compound & space group & system & functional & remark & result & measured \\
\hline
TaAlSi & P2$_1$/m & ε$_{biax}$ = +0.75% in the (010) plane & CHGNet 0.3.0 (machine-learned potential) & - & elastic strain energy 0.526 meV/atom; avg. in-plane stress (+ = tension) 0.752 GPa & - \\
KTaO$_3$ & Pm-3m & - & HSE06 & - & volume per atom 12.7 Å^3/atom & volume 12.69 Å³/atom (298 K, diffraction) \\
CoSe$_2$ & C2/m & external pressure of 9 GPa & HISS & - & calculated band gap 0.00 eV & CoSe2 (Pa-3) at ambient pressure: band gap 0 eV (a metal, no gap) \\
V$_2$Re$_2$C$_3$ & C2/m & - & PBEsol & - & formation enthalpy -0.16 eV/atom & - \\
Zr$_4$MoGa$_3$ & I4/mcm & - & PET-OMat-S (machine-learned potential) & - & volume per atom 19.0 Å^3/atom & - \\
Sr$_8$InN$_4$ & R-3m & - & r2SCAN & - & length of lattice vector a 7.716 Å; c-axis lattice parameter 23.70 Å; mass density 3.554 g/cm^3; average distance from each atom to its closest neighbor 2.666 Å & - \\
Ba$_2$TlPCl$_2$ & P-6m2 & +4.5% (0001) biaxial strain, out-of-plane dimension fixed & HSE06@PBE & - & calculated direct band gap 1.090 eV & - \\
RbTe & Pbam & - & PBEsol+D3(BJ) & - & calculated band gap 0.77 eV & - \\
SrWAs3 & C2/m & - & PBEsol & - & volume per atom 26.2 Å^3/atom & - \\
CrMg6 & Fm-3m & - & PET-OMat-S (machine-learned potential) & not the ground state & volume per atom 22.7 Å^3/atom & - \\
ordered Cd$_{0.8}$Zn$_{0.2}$Se$_{0.2}$Te$_{0.8}$ & R3m & - & PBEsol & - & formation enthalpy -0.40 eV/atom & - \\
InCdSb & R3m & - & PET-OMAD-S (machine-learned potential) & - & volume per atom 27.0 Å^3/atom & - \\
Sr$_2$BiTaO$_6$ & Fm-3m & - & SCAN & - & volume per atom 15.3 Å^3/atom & - \\
half-Heusler YNiBi & - & - & optB88-vdW & - & calculated band gap 0.24 eV & - \\
Yb2O2S & P-3m1 & at 12 GPa & DD-PBE0 & 4f levels left out & calculated band gap 4.62 eV & - \\
CaAg$_2$PbSSe$_3$ & P1 & external pressure of 1 GPa & PBEsol & - & length of lattice vector a 5.867 Å; unit-cell edge length b 6.178 Å; c-axis lattice parameter 6.181 Å; mass density 6.395 g/cm^3; average distance from each atom to its closest neighbor 2.574 Å; shortest center-to-vertex distance in the Se coordination polyhedron 2.533 Å & - \\
BaPtPb & P213 & - & LAK & doubtful: the average over energy may be far from the value at the Fermi level itself, and can even change the other way & electronic density of states near the Fermi level (within about 0.4 eV) 0.351 states/eV per atom & - \\
C$_4$HClN$_2$S$_2$ & P2$_1$/c & external pressure of 1.5 GPa & rVV10 & - & lowest optical-branch frequency at the BZ center (negative for an imaginary mode) 37.91 cm^-1 & - \\
LaSb$_2$ & Cmmm & - & vdW-DF2 & - & electronic density of states near the Fermi level (within about 0.2 eV) 0.541 states/eV per atom & - \\
C$_4$H$_{10}$O & P1 & external pressure of 1.5 GPa & DD-PBE0 & - & calculated band gap 10.09 eV & - \\
YTiPt6 & P4/mmm & - & r2SCAN & - & formation enthalpy -1.01 eV/atom & - \\
FeB & Cmcm & - & TPSS & doubtful & volume per atom 7.9 Å^3/atom & FeB (Pnma): volume 8.23 Å³/atom (300 K, diffraction) \\
MnFeIn & Pnma & - & SevenNet-l3i5 (machine-learned potential) & doubtful: it relaxed to a cell whose proportions differ from the given one's by over 8% & formation enthalpy 0.19 eV/atom & - \\
Zr2W2N3 & C2/m & -1.6% uniaxial strain along [100] & BLYP & - & electronic density of states near the Fermi level (within about 0.2 eV) 0.263 states/eV per atom & - \\